{"compound": "orthorhombic ZrHf2GeO8", "space_group": "Cmmm, No. 65", "method": "r²SCAN", "mean electron mass [m_e]": 0.74}
{"compound": "monoclinic Cd4SSeTe2", "space_group": "Pm, No. 6", "method": "Stillinger-Weber (force field)", "volume [Å³/atom]": 29.9}
{"compound": "trigonal PtWSe2Te2", "space_group": "P3m1, No. 156", "method": "LDA+SOC", "theoretical band gap [eV]": 0.00}
{"compound": "PtHfSe4", "system": "sheet", "method": "PBEsol", "mean distance to the nearest neighbour [Å]": 2.554, "height between the outermost atoms [Å]": 3.172, "lattice constant a [Å]": 3.705, "lattice constant b [Å]": 6.091, "mean distance from the Pt site to its 6 nearest neighbours [Å]": 2.532}
{"compound": "GeS", "space_group": "F-43m", "method": "PET-OMat-S (machine-learned potential)", "remark": "doubtful: it includes the strain energy of another functional's geometry", "energy relative to the Pnma structure [meV/atom]": 270.5}
{"compound": "rhombohedral ScLu2YO6", "space_group": "R3, No. 146", "system": "(11-20) biaxial strain, ε = +1%", "method": "optB88-vdW", "theoretical smallest direct gap [eV]": 4.211}
{"compound": "ScCd4", "space_group": "I4/m", "system": "-1% uniaxial strain along [001]", "method": "AM05", "remark": "doubtful: it includes the strain energy of another functional's geometry", "energy relative to the unstrained cell [meV/atom]": 0.885}
{"compound": "monoclinic ordered AlP0.2As0.8", "space_group": "Cm, No. 8", "method": "r²SCAN", "hole mass (harmonic mean over directions) [m_e]": 0.287}
{"compound": "orthorhombic PtHfSi4", "space_group": "Amm2, No. 38", "system": "at 4 GPa", "method": "PET-OMAD-S (machine-learned potential)", "remark": "doubtful: it relaxed to a cell whose proportions differ from the given one's by over 8%", "volume [Å³/atom]": 14.5}
{"compound": "monoclinic Ga3BiN4", "space_group": "Pm, No. 6", "method": "PBE", "volume [Å³/atom]": 13.7}
{"compound": "monoclinic BiSb3SeTe5", "space_group": "Cm, No. 8", "method": "r2SCAN+D3(BJ)", "volume [Å³/atom]": 32.3}
{"compound": "hexagonal Al3Zr2C4", "space_group": "P63/mmc, No. 194", "system": "uniaxial [11-20] strain of +2%", "method": "PBE", "volume [Å³/atom]": 12.2}
{"compound": "hexagonal AlGaIn2O6", "space_group": "P-6m2, No. 187", "system": "(0001) biaxial strain, ε = -0.5%", "method": "PBE", "theoretical band gap [eV]": 1.92}
{"compound": "MgSn3O4", "space_group": "Pmm2", "system": "at 4.5 GPa", "method": "rev-vdW-DF2", "remark": "doubtful: the gap is so narrow that the bands may be inverted", "mean electron mass [m_e]": 0.36}
{"compound": "hexagonal ReSeTe", "space_group": "P-6m2, No. 187", "method": "PBE+D3(BJ)", "density of states within about 0.2 eV of the Fermi level [states/eV per atom]": 0.874, "spin polarisation near the Fermi level [%]": 11.35, "largest spin moment on one atom [μB]": 0.463}
{"compound": "hexagonal ZnTe", "space_group": "P63mc, No. 186", "method": "GW (G₀W₀@PBE)", "theoretical band gap [eV]": 2.30, "measured": "ZnTe (P63mc): band gap 2.3 eV (nanostructure, micro-photoluminescence of single nanowires at room temperature)"}